With PET-OMat-S (machine-learned potential), we obtain for BAlN2 [Pmn2_1] a mean atomic volume of 8.1 Å^3/atom. With LDA, we obtain for ordered ScIn0.5Al0.5O3 [R3] a mean atomic volume of 10.7 Å^3/atom. Calculations on TiVSi4 [F222] with PET-OMAD-S (machine-learned potential) yield a mean atomic volume of 13.1 Å^3/atom. Calculations on ZrTa [Cmmm] with EAM (force field) yield a mean atomic volume of 20.3 Å^3/atom. With rev-vdW-DF2, we obtain for Ge2SSe [P21/m] a mean atomic volume of 22.3 Å^3/atom. Calculations on In5GaSe6 [Cm] with r²SCAN+D3(BJ) yield a mean atomic volume of 28.7 Å^3/atom. With PET-OMat-S (machine-learned potential), we obtain for CoNi3B2 [Fmm2] a mean atomic volume of 8.7 Å^3/atom. Calculations on cubic GaAs with PET-MAD-S 1.6+D3(BJ) (machine-learned potential) yield a mean atomic volume of 22.4 Å^3/atom. In experiments on it, the volume is 22.59 Å³/atom (diffraction). Calculations on Pb3HgSeTe3 [Amm2] with GFN1-xTB (tight binding) yield a mean atomic volume of 28.5 Å^3/atom. Calculations on TiNbO4 [I-4m2] with PBE yield a mean atomic volume of 12.6 Å^3/atom. Calculations on HfWO4 [Pc] with PBE yield a mean atomic volume of 11.2 Å^3/atom. Calculations on TiW6 [C2/m] with EAM (force field) yield a mean atomic volume of 16.1 Å^3/atom. With PET-OMat-S (machine-learned potential), we obtain for IrNiGeSi [Pmn2_1] a mean atomic volume of 14.3 Å^3/atom. With PBEsol, we obtain for Mn3Fe3SbP2 [P-6] a mean atomic volume of 12.3 Å^3/atom. With PBE, we obtain for TiMoCoAu [P4mm] a mean atomic volume of 15.0 Å^3/atom. Calculations on Pd [Fm-3m] with rSCAN yield a mean atomic volume of 14.9 Å^3/atom. Measurements on Pd (Fm-3m) find a volume of 14.75 Å³/atom (diffraction).